Computed values

Ba$_2$Au$_4$InAl$_3$ in No. 115 by r2SCAN → number of electrons in occupied 5p states per Ba atom 6.0, occupied Ba 5p band centre relative to E$_F$ -13.48 eV, number of electrons in occupied 5d states per Au atom 9.6, occupied Au 5d band centre relative to E$_F$ -5.04 eV, number of electrons in occupied 5s states per In atom 1.4, occupied In 5s band centre relative to E$_F$ -5.46 eV
Al4SbAs3 in P-43m by r2SCAN+rVV10 → centre of gravity of the occupied As 4s states with respect to the top of the valence band -10.91 eV, number of electrons in occupied 4p states per As atom 3.9, centre of gravity of the occupied As 4p states with respect to the top of the valence band -2.76 eV
KNi$_2$S$_3$ in No. 166 by r2SCAN → formation energy per atom -0.75 eV per atom
CaAl$_2$SiO$_6$ in No. 9 by r2SCAN → Pugh's ratio B/G 1.64, compressional wave velocity 8.79 km/s, transverse wave speed c$_T$ 5.10 km/s, average sound velocity 5.66 km/s, Debye characteristic temperature 768 K, minimum lattice thermal conductivity κ$_{min}$ 2.2 W/(m·K) [observed: CaAl2SiO6 (alloy, C2/c): Debye temperature = 820 K (calorimetric, T^3 law applied to the lowest-temperature adiabatic heat capacities)]
PrOBr (praseodymium oxide bromide) in No. 129 by r2SCAN → stiffness matrix element C$_{11}$ 136 GPa, stiffness matrix element C$_{12}$ 43.4 GPa, stiffness matrix element C$_{13}$ 32.2 GPa, stiffness matrix element C$_{33}$ 16.9 GPa, stiffness matrix element C$_{44}$ 30.7 GPa, stiffness matrix element C$_{66}$ 53.6 GPa
Mg$_5$Pt$_6$In in No. 71 by r2SCAN → density of states at the Fermi energy including spin-orbit interaction 0.20 per eV per atom
Ir2CoGa in Fm-3m by r2SCAN → site-resolved magnetic moment (Ir) 0.33 μ_B, site-resolved magnetic moment (Co) 2.07 μ_B
LiZnF4 in P21/c by r2SCAN → electron effective mass m$_e$* at 10° from c 1.9 m0, electron effective mass m* along a direction tilted 10° from the reciprocal axis a* 5.7 m0, conduction-band effective mass along b 6.0 m0
CoPt$_6$Cu in No. 123 by r2SCAN → stiffness matrix element C$_{11}$ 328 GPa, stiffness matrix element C$_{12}$ 203 GPa, stiffness matrix element C$_{13}$ 202 GPa, stiffness matrix element C$_{33}$ 328 GPa, stiffness matrix element C$_{44}$ 108 GPa, stiffness matrix element C$_{66}$ 111 GPa
K2BaCd2H8 in R-3m by HSE06 → calculated smallest valence-to-conduction band separation at the same k-point 4.60 eV, calculated E$_g$^SOC 4.40 eV
CaLaPd2Cu2 in P-3m1 by r2SCAN → absorption cross section per unit volume of a small sphere in water from 400 to 700 nm 17 μm²/μm³, absorption cross section per unit volume of a small sphere in water from 700 to 1350 nm 6.9 μm²/μm³
CaGeO$_3$ (calcium metagermanate) in No. 15 by r2SCAN → shear modulus G 41.1 GPa, Young's modulus E 108 GPa, Poisson's ratio ν 0.31, D$_{calc}$ 3.98 g/cm^3, incompressibility K 91.7 GPa, A^U 1.7 [observed: CaGeO3 (orthorhombic perovskite, Pnma): bulk modulus = 194 GPa (single crystal, high-pressure single-crystal X-ray diffraction); CaGeO3 (perovskite, Pnma): shear modulus = 109 GPa (isotropic aggregate value), density = 5.17 g/cm³]